Computed values

* Pb₆SSe₃Te₂ [P4mm, #99], Se_Te⁰ (site 1 of 2), 24-atom cell, chemical potentials of the pure elements: PET-OMat-S (machine-learned potential) energy of formation -0.3 eV
* ordered W₀.₅Mo₀.₅Ge, thin film exposing the (112̄0) face, approximately 10 Å thick: GAM work function Φ 4.2 eV
* ZnRu₂V [Immm, #71]: r²SCAN+SOC V/N 13 Å3/atom
* LaCa [P4/nmm, #129]: WC mean density of states in a window of roughly ±0.2 eV centred on EF 1.283 states/eV per atom
* Hg₄CdSTe₄ [Imm2, #44], (100) surface, 9.0 Å slab: HSE06 calculated direct band gap 1.465 eV
* Ga₆RhSr [P4/mmm, #123], V_Sr⁰, 32-atom cell, chemical potentials of the pure elements: PBEsol energy of formation 3.2 eV
* Zr2AuAg [P4mm]: r²SCAN mean density of states in a window of roughly ±0.2 eV centred on EF 0.521 states/eV per atom, average Fermi velocity 4.963 10⁵ m/s
* Ir₂TbGe₂ [P4/nmm, #129], (100) surface, 6.3 Å slab: PET-OMat-S (machine-learned potential) surface energy σ 1.3 J/m^2
* GaRhLa₂ [P2₁/m, #11], (010) surface, 5.9 Å slab: r²SCAN mean density of states in a window of roughly ±0.2 eV centred on EF 0.845 states/eV per atom
* ZnPt₃V₂ [P4/mmm, #123], (101) surface, 10.6 Å slab: r²SCAN (remark: doubtful) mean density of states in a window of roughly ±0.2 eV centred on EF 0.652 states/eV per atom, spin polarisation near the Fermi level 8.59 %, largest single-site spin moment (m_max) 1.761 μ_B
* tetraberyllium boride (Be₄B) [P4/nmm, #129]: MS-B86bl mean density of states in a window of roughly ±0.4 eV centred on EF 0.083 states/eV per atom
* Bi₂EuO₄Cl [P4/mmm, #123], Br_Cl, sublattice concentration 1/4: mBEEF (remark: doubtful: it includes the strain energy of another functional's geometry) substitution energy E_sub 0.4 eV
* Al₂PtCo₂IrMn₂ [P4̄m2, #115]: PBEsol mean density of states in a window of roughly ±0.4 eV centred on EF 0.408 states/eV per atom, spin polarisation near the Fermi level 71.55 %, largest single-site spin moment (m_max) 3.174 μ_B
* Ag₂PdF₆ [P3̄1m, #162]: HISS calculated maximum gap around the Fermi energy 2.760 eV, calculated E_gap (HOMO-LUMO) 2.760 eV
* Al₃InZn₄Sr₂ [P4̄m2, #115], Srᵢ⁰, 30 atoms/cell: rev-vdW-DF2 mean density of states in a window of roughly ±0.4 eV centred on EF 0.385 states/eV per atom
* ordered Ge₀.₅Si₀.₅C [Ama2, #40], (100) surface, 10.6 Å slab: r²SCAN+SOC mean density of states in a window of roughly ±0.2 eV centred on EF 0.232 states/eV per atom
* Cu₄Ag [C2/m, #12], (001) surface, 12.4 Å slab: PBEsol work function Φ 4.4 eV
* Pt₄SnSe₁₀ [P3̄m1, #164]: GFN1-xTB (tight binding) mean density of states in a window of roughly ±0.4 eV centred on EF 0.270 states/eV per atom
* SnTiS₃Se [P3m1, #156], V_Ti⁰ (next to 3 S and 3 Se), 36 atoms/cell: r²SCAN+D3(BJ) calculated maximum gap around the Fermi energy 0.322 eV, calculated E_gap (HOMO-LUMO) 0.322 eV
* ZnAg₂F₅ [Cmcm, #63], (001) surface, 15.9 Å slab: PBEsol mean density of states in a window of roughly ±0.2 eV centred on EF 0.580 states/eV per atom
* Ca4Zn3Sn [R-3m], Ga substituting for Zn (8-fold site), 1 in 12: BLYP (remark: doubtful: it includes the strain energy of another functional's geometry) substitution energy E_sub -0.6 eV
* ZnCdSn2O6 [R32]: MACE-MPA-0 (machine-learned potential) formation energy -1.6 eV per atom
* ZrPt2Si2 [P4/nmm], (100) surface, 7.8 Å film: r²SCAN+SOC mean density of states in a window of roughly ±0.2 eV centred on EF 0.417 states/eV per atom
* B4P2AsSb [P-4m2], S substituting for As, 1 in 8: r²SCAN (remark: doubtful) substitution energy E_sub 1.2 eV
* calcium peroxide (CaO₂) [Pna2₁, #33]: N12-SX calculated E_gap 6.1 eV
* diamond cubic silicon [Fd3̄m, #227], Nb_Si, sublattice concentration 1/32: HSE06 calculated maximum gap around the Fermi energy 0.352 eV, calculated E_gap (HOMO-LUMO) 0.000 eV, net spin magnetic moment per cell 1 μ_B, largest single-site spin moment (m_max) 0.633 μ_B; vs experimental value: undoped Si (diamond cubic, Fd-3m): band gap = 1.12 eV (300 K, absorptance spectroscopy with Tauc analysis)
* Pb₂K₂AsSb [P3m1, #156]: PBEsol formation energy -0.3 eV per atom
* Li₄Si₂SeS₅ [Cm, #8]: PET-OMAD-S (machine-learned potential) V/N 20 Å3/atom
* KNaTa2O6 [Fm-3m], Ba substituting for K, 1 in 4: AM05 (remark: doubtful: it includes the strain energy of another functional's geometry) substitution energy E_sub -2.0 eV
* PdHf₂ [Fd3̄m, #227], Nᵢ⁰, 24 atoms/cell: HSE06 (remark: doubtful: the k-mesh, or the interpolation on it, may be too coarse) mean density of states in a window of roughly ±0.4 eV centred on EF 0.501 states/eV per atom
* LaSeO₃F [P2₁/m, #11], (010) surface, 14.7 Å slab: HSE12s (remark: doubtful: the cells may differ in a second way, such as a distortion that only some of them made, so their differences needn't come from the stated change) calculated direct band gap 5.788 eV
* RhPdCuAl [F-43m], neutral Rh vacancy, 32-atom cell: PBEsol mean density of states in a window of roughly ±0.4 eV centred on EF 0.325 states/eV per atom